Computed values

r2SCAN+U run on copper chromium oxide CuCr2O7 (No. 63) finished: density ρ = 2.97 g cm⁻³, energy relative to competing phases = 14 meV per atom
r2SCAN+rVV10 run on potassium silver magnesium bromide K2Ag2Mg3Br10 (No. 12) finished: magnetization M = 0.00 μB/atom
DFT (r2SCAN) run on Sc-Sn compound ScSn2 (No. 141) finished: calculated energy gap = 0.00 eV
VASP (PBEsol with hybrid band edges) run on GaSb with 40% AlSb, doped with 10^20.11 cm⁻³ Ge, grown at 700 °C with anion share 0 and 10^−3 bar of hydrogen, annealed at 350 °C finished: log10 of the free hole concentration p in cm⁻³ = 19.90, acceptor binding energy = 0.0187 eV, common logarithm of the solubility per cubic centimeter = 20.25, μ − μ_sat = -0.0346 eV
hybrid DFT (HSE06) run on SmCoO3 perovskite (remark: 4f levels left out) finished: calculated energy gap = 3.03 eV
Our DFT code (PBE-D4) run on beryllium zeolitic imidazolate framework with bromine in the 2-position and hydrogen in the 4,5-positions finished: refractive index (RI) = 1.464, static relative permittivity = 2.34, D_i = 8.77 Å
Our DFT code (r2SCAN) run on magnesium-doped GaN with a dopant concentration of 10^16.5 cm⁻³, annealed at 800 °C after growth at 1150 °C, an anion share of 0.8 and a hydrogen partial pressure of 10^−1 bar (remark: hydrogen from H2 or its compound with the anion, whichever gives it the lower chemical potential) finished: Fermi level E_F at T = 300 K = 0.230 eV
DFT (r2SCAN) run on Y2ScAlO6 (P21/c) finished: ΔE_f = -3.73 eV per atom
Our DFT code (r2SCAN) run on silicon–germanium containing 25% germanium and 10^20 aluminum atoms/cm³, annealed at 300 °C following growth at 600 °C in a hydrogen ambient of 10^−1 bar finished: log10 of the free hole concentration p in cm⁻³ = 20.00, acceptor binding energy = 0.0268 eV, μ − μ_sat = 0.290 eV
DFT (r2SCAN) run on CaB4O7 (Pmn21), (010) surface finished: IP = 6.54 eV
DFT (r2SCAN) run on face-centered cubic Au finished: atomic volume = 17.5 Å³/atom; vs observed: volume = 16.88 Å³/atom (293 K, diffraction)
r2SCAN+rVV10 run on MoAlB MAB phase (Cmcm), (010) surface finished: E_vac − E_F = 3.25 eV
Our DFT code (PBEsol) run on SiO2: α-quartz with 1 N added and 2 O removed, in charge state +1, structure f463ed finished: energy change from the start = -1.47 eV
r2SCAN+rVV10 run on Li3TcO5 (P21/m) finished: density ρ = 3.33 g cm⁻³, energy relative to competing phases = 106 meV per atom, cohesion energy = 4.70 eV per atom
DFT (r2SCAN) run on ScSb2O4Cl (No. 123) finished: density ρ = 5.47 g cm⁻³, energy relative to competing phases = 4 meV per atom, cohesion energy = 4.86 eV per atom
RPBE run on pyrite-type PtBi2(100) surface finished: H adsorption energy (RPBE) = 0.17 eV